Simulation summary

Within HSE06@PBE, Li2TaNbO6 (space group R3, no. 146) is found to have a theoretical widest gap near the Fermi level of 5.468 eV and a theoretical gap between filled and empty levels of 5.468 eV.

Within PBE0@PBE, a neutral Te vacancy (site 3 of 5) in BiSb3STe5 (space group Cm) (30-atom cell) is found to have a theoretical widest gap near the Fermi level of 0.866 eV and a theoretical gap between filled and empty levels of 0.866 eV.

CuCNSe (space group R3m, no. 160) was studied in PBE, where its theoretical widest gap near the Fermi level equals 2.148 eV and its theoretical gap between filled and empty levels equals 2.148 eV.

Within PBE+D3(BJ), a neutral vacant Se site (VSe) (site 1 of 5) in In8Se5S3 (space group Pm, no. 6) (32-site supercell) is found to have a theoretical widest gap near the Fermi level of 0.470 eV and a theoretical gap between filled and empty levels of 0.470 eV.

Measurements on ZnO (wurtzite, P63mc) find a band gap of 3.2 eV. Within LDA, rock-salt ZnO (space group Fm-3m) is found to have a theoretical widest gap near the Fermi level of 0.808 eV and a theoretical gap between filled and empty levels of 0.808 eV.

A neutral In-on-Ga antisite (site 1 of 3) in InGa3Se4 (space group P3m1) (32-atom cell) was studied in HSE06@PBE, where its theoretical widest gap near the Fermi level equals 1.256 eV and its theoretical gap between filled and empty levels equals 1.256 eV.

Experimentally, MoTe2 (P63/mmc) has a band gap of 0.88 eV (2H, 300 K, infrared measurement at ambient conditions). Within PBE, 2H-molybdenum ditelluride (space group P63/mmc, no. 194) is found to have a theoretical widest gap near the Fermi level of 0.741 eV and a theoretical gap between filled and empty levels of 0.741 eV.

Within HSE06, a neutral vacant Al site (VAl) (site 2 of 3) in GaAlAs2 (space group P1, no. 1) (24-site supercell) (remark: doubtful: the moment doesn't fit the electron count, so bands are partly filled on this k-mesh) is found to have a theoretical widest gap near the Fermi level of 0.800 eV, a theoretical gap between filled and empty levels of 0.000 eV, a net spin moment of the cell of 0.500 μB and a largest spin moment on one atom of 0.157 μB.

MgMnO2 (space group C2/m) was studied in HSE06, where its theoretical widest gap near the Fermi level equals 3.601 eV, its theoretical gap between filled and empty levels equals 3.601 eV and its largest spin moment on one atom equals 4.533 μB.

In the lab, undoped CuInSe2 (phase not stated) shows a band gap of 1.04 eV (bulk material). Within B3LYP, a neutral vacant Se site (VSe) in CuAu-type copper indium diselenide (32-site supercell) is found to have a theoretical widest gap near the Fermi level of 1.360 eV and a theoretical gap between filled and empty levels of 1.360 eV.

Within GFN1-xTB (tight binding), GeSi9 (space group Cm, no. 8) is found to have a theoretical widest gap near the Fermi level of 0.514 eV and a theoretical gap between filled and empty levels of 0.514 eV.

Within optB88-vdW, Al replacing Zn (AlZn) in MgZnSnGeO6 (space group R3, no. 146) (1 in every 4 substituted) is found to have a theoretical widest gap near the Fermi level of 2.247 eV and a theoretical gap between filled and empty levels of 0.000 eV.

Experiment gives MgZn2O3 (alloy, P63mc) a band gap of 3.99 eV (film, optical transmission). Within RPBE, MgZn2O3 (space group P3m1, no. 156) is found to have a theoretical widest gap near the Fermi level of 1.383 eV and a theoretical gap between filled and empty levels of 1.383 eV.

Experiment gives undoped KTa0.5Nb0.5O3 (alloy) a band gap of 3.6 eV. Within PBEsol, N replacing O (NO) (site 1 of 5) in K2TaNbO6 (space group C2, no. 5) (1 in every 18 substituted) (remark: doubtful: the cells may differ in a second way, such as a distortion that only some of them made, so their differences needn't come from the stated change) is found to have a theoretical widest gap near the Fermi level of 1.197 eV and a theoretical gap between filled and empty levels of 0.256 eV.

Experiment gives undoped C (diamond, Fd-3m) a band gap of 5.3 eV (300 K). The neutral C self-interstitial (C_i) in diamond (carbon) (32-site supercell) was studied in PBE0 (remark: doubtful), where its theoretical widest gap near the Fermi level equals 3.158 eV.

Within PW91, a neutral vacant O site (VO) (next to 1 Al, 2 Ga and 1 In) in InGa2AlO6 (space group Cm, no. 8) (30-site supercell) is found to have a theoretical widest gap near the Fermi level of 1.855 eV and a theoretical gap between filled and empty levels of 1.855 eV.